Yb3AuIn3Ge2 (P-62m): theory against experiment

Volume. Experiment gives 22.77 Å³/atom (293 K, diffraction). Calculations give 22.15 Å³/atom with DFT (PBEsol), 22.81 Å³/atom with DFT (r2SCAN) and 22.55 Å³/atom with PET-OMat-S (machine-learned potential).

Lattice constant c. In the lab it is 4.421 Å (293 K, diffraction). Calculations give 4.395 Å with DFT (r2SCAN).

Lattice constant a. In the lab it is 7.315 Å (293 K, diffraction). Calculations give 7.343 Å with DFT (r2SCAN).